compound  symmetry  case  theory  calculated Eg [eV]  experiment
NbWAl10  No. 149  -0.75% equibiaxial strain in (0001)  DFT (PBEsol)  0.0  -
Ba2ScGaO4F2  No. 139  -1% equibiaxial strain in (110)  DFT-LDA  3.5  -
Y2SSe2  No. 187  +2% equibiaxial strain in (0001)  HSE06@PBE  1.9  -
AuInSn3  Cc  +1% biaxial strain in the (100) plane  r2SCAN meta-GGA  0.0  -
In5As4Sb  No. 8  -  DFT (PBEsol)  0.0  -
Ge2SeTe  No. 8  +2% equibiaxial strain in (010)  PBE0@PBE  1.2  -
B1 beryllium telluride  -  -  WC  0.0  BeTe (F-43m): band gap 2.8 eV
BiSbSeTe2  No. 12  -0.8% equibiaxial strain in (100)  r2SCAN+D3(BJ)  0.4  -
Zr3TiC4  No. 221  with the lattice vectors of HfZr3C4  DFT-LDA  0.0  -
CdZnTe2  No. 156  +1.6% equibiaxial strain in (0001)  PBE+D3(BJ)  0.9  -
beryllium oxide  No. 136  ε_biax = +2% in the (001) plane, all other strains zero  DFT (PBEsol)  6.7  unstrained BeO (wurtzite, P63mc): band gap 10.6 eV
RbAuSe  Cmcm  +3% shear strain between [001] and [010]  GW (G0W0@PBE)  2.9  -
YLuO3  I4/mcm  -  PBE0  4.8  -
Al3P2As  No. 156  uniaxial strain ∥ [0001]: -3.6%  HSE06@PBE  1.9  -
Pb2SnGe  No. 115  uniaxial strain ∥ [110]: -3%  DFT-LDA  0.0  -
NiPd  P4mm  -  DFT (PBE)  0.0  -